According to HSE06, NaCuO [I4/mmm] has a computed band-gap energy of 2.68 eV.
At the DD-r2SCANH with spin-orbit coupling level, AgMg2AlSe4 [I-42m] shows a computed band-gap energy of 3.59 eV.
At the r2SCAN+rVV10 level, thorium nitride chloride [P4/nmm] shows a computed band-gap energy of 2.71 eV. When ThNCl (P4/nmm) is measured, the band gap is 3.79 eV (UV-vis diffuse reflectance).
At the G0W0 with spin-orbit coupling level, SbS2 [C2/m] shows a computed band-gap energy of 1.73 eV.
At the HSE06 level, CaCu3Ni4V16O48 [C2] shows a computed band-gap energy of 3.45 eV.
According to G0W0 with spin-orbit coupling, zinc selenide has a computed band-gap energy of 2.70 eV. Measurements on it find a band gap of 2.7 eV (zincblende, 298 K).
According to HSE06, copper manganese arsenide [Pnma] has a computed band-gap energy of 0.37 eV.
At the HSE06 level, Hg3BeS4 [I-42m] shows a computed band-gap energy of 1.38 eV.
According to r2SCAN, Ta4Fe2N [Fd-3m] has a computed band-gap energy of 0.00 eV.
At the G0W0 with spin-orbit coupling level, ordered Mg0.25Cd0.25Zn0.5Te [I-42m] shows a computed band-gap energy of 2.36 eV.
According to HSE06, Ba3RuO6 [P21/c] has a computed band-gap energy of 1.33 eV.
At the r2SCAN+rVV10 level, PdBr [R-3m] shows a computed band-gap energy of 0.00 eV.
According to HSE06, hexagonal BTO [P6_3/mmc] has a computed band-gap energy of 3.36 eV. Experiment gives BaTiO3 (P4mm) a band gap of 3.3 eV (n-type).
According to an optimally tuned hybrid with spin-orbit coupling, chalcopyrite lithium gallium telluride has a computed band-gap energy of 2.71 eV. As measured, it has a band gap of 2.31 eV (chalcopyrite).
According to HSE06, gadolinium scandate [Pnma] has a computed band-gap energy of 6.20 eV.
According to HSE06, Y17Zr6WO36 [P1] has a computed band-gap energy of 1.40 eV.